DFT results

SnSi2Ge3 (Imm2), -3% uniaxial strain along [010], other dimensions held by HSE06 hybrid DFT → calculated energy gap 0.69 eV
Al3Ag (Pm-3m) by DFT (PBEsol) → C44 14.37 GPa, Voigt-Reuss-Hill Poisson ratio ν_VRH 0.382, longitudinal sound velocity vl (polycrystalline) 5.066 km s⁻¹, polycrystalline shear wave velocity 2.211 km s⁻¹, Debye temperature from elastic constants 292.5 K
HfZr3O8 (P-4m2, tetragonal) by DFT (PBE) → E_f -3.44 eV atom⁻¹
hexagonal close-packed Lu, +3% biaxial strain parallel to (0001) by DFT (PBEsol) → DOS within ~0.2 eV of EF 1.587 states/eV per atom, mean magnitude of the group velocity on the Fermi surface 3.327 10⁵ m/s, energy difference ΔE with respect to the unstrained lattice 16.59 meV/atom, average in-plane stress (tensile positive) 3.238 GPa
SrTiO3 (P4mm, tetragonal) by CHGNet 0.3.0 (machine-learned potential) → volume 12.4 A^3/atom [experiment: SrTiO3 (Pm-3m): volume = 11.91 Å³/atom (diffraction)]
VSi3 (Pm-3n, cubic) by DFT (PBE) → total magnetic moment per atom 0.32 μB/atom
Ge8SSe7 (Pm), -1.2% uniaxial strain along [010] by HSE06@PBE → calculated energy gap 1.23 eV
GeSi3O8 (P3) by RPBE → E_f -2.26 eV atom⁻¹